Simulation summary

Zr2Nb3CN4 (space group Immm) | GGA-PBEsol | average volume per atom 11.1 Å³ per atom
C11b molybdenum digermanide, +1% (001) biaxial strain | r2SCAN meta-GGA | average volume per atom 15.2 Å³ per atom; vs experiment: unstrained MoGe2 (Pnma): volume = 15.65 Å³/atom (diffraction)
bcc iron | GGA-PBEsol | average volume per atom 10.9 Å³ per atom; vs experiment: volume = 11.84 Å³/atom (diffraction)
cubic Mg-Ta compound Mg7Ta (space group Fm-3m, #225) | MACE-MPA-0 (machine-learned potential) | average volume per atom 21.0 Å³ per atom
Au4SnSb (space group R3), at 6 GPa | GGA-PBE | average volume per atom 20.0 Å³ per atom
L12 TiNi3 (space group Pm-3m, #221) | DFT-LDA | average volume per atom 10.9 Å³ per atom; vs experiment: TiNi3 (P63/mmc): volume = 11.67 Å³/atom (diffraction)
cubic perovskite barium zirconate, Amm2 starting geometry | r2SCAN meta-GGA | average volume per atom 14.9 Å³ per atom; vs experiment: volume = 14.73 Å³/atom (diffraction)
rocksalt lithium fluoride | r2SCAN meta-GGA | average volume per atom 7.9 Å³ per atom; vs experiment: volume = 8.17 Å³/atom (diffraction)
CdIn2SiO6 (space group P-6m2) | GGA-PBE | average volume per atom 13.3 Å³ per atom
trigonal Hg2 S1 Te1 (space group P3m1, #156), +1% uniaxial deformation along [0001] | PW91 | average volume per atom 32.0 Å³ per atom
tetragonal Fe2ZrSi2 (iron zirconium silicide) (space group I4/mmm, #139) | GGA-PBEsol | average volume per atom 13.5 Å³ per atom
trigonal Se2 Ta1 Te2 W1 (space group P3m1, #156), +3% (0001) biaxial strain | rev-vdW-DF2 | average volume per atom 24.9 Å³ per atom
rhombohedral As1 Fe6 Ge1 (space group R-3m, #166) | PET-OMat-S (machine-learned potential) | average volume per atom 11.6 Å³ per atom
Ni20B6Sn3 (space group Fm-3m) | GGA-PBE | average volume per atom 10.5 Å³ per atom; vs experiment: volume = 10.26 Å³/atom (diffraction)
cubic CsRbSnCl6 (cesium rubidium tin chloride) (space group F-43m, #216) | optB88-vdW | average volume per atom 29.6 Å³ per atom
monoclinic NbWSi4 (niobium tungsten silicide) (space group C2/m, #12), -0.75% uniaxial deformation along [010] | PET-OMAD-S (machine-learned potential) | average volume per atom 13.8 Å³ per atom